DFT results

Formula	Symmetry	System	expt.	Theory	Remark	Result
CdCl2	R-3m	sheet, 1 layer	-	r²SCAN+D3(BJ)	doubtful	hole conductivity effective mass (directional harmonic mean) 1.113 m_0
trigonal CdBeSeTe	P3m1	(11-20) face, 10.4 Å film	-	PBE+D3(BJ)	doubtful: it includes the strain energy of another functional's geometry	surface energy σ 0.47 J/m^2
beta-Si3N4	P63/m	(0001) surface, 4.4 Å film	Si3N4 (amorphous): electron affinity = 2 eV	PBE+D3(BJ)	-	electron affinity (EA) 4.41 eV
orthorhombic TiVSiGe	Pmm2	tantalum at the titanium position (next to 4 Ge, 2 Si and 6 Ti), 1 in 8	-	PET-OMat-S (machine-learned potential)	-	ΔE_sub 0.61 eV
tetragonal BeCdSn2P4	I-4	(100) face, 14.2 Å film	-	PBE+D3	doubtful: it includes the strain energy of another functional's geometry	surface energy σ 1.12 J/m^2
anatase-type zirconium dioxide	-	(100) face, 6.0 Å film	bulk ZrO2 (monoclinic, P21/c): smallest direct gap = 5.3 eV (electron energy loss spectroscopy)	AM05	-	theoretical smallest valence-to-conduction band gap at the same k-point 3.607 eV
NiSb2O4	P42/mbc	-	a = 8.367, c = 5.922 Å (tetragonal)	DFT-PBE	not the ground state	a 8.466 Å; c-axis lattice parameter 6.081 Å
rhombohedral lead(II) fluoride	R-3m	bismuth at the lead position, under -3% of biaxial strain in the (111) plane, 25% Bi	-	DFT-PBEsol	-	net μ_spin per cell 0.968 μB; maximum local spin moment 0.279 μB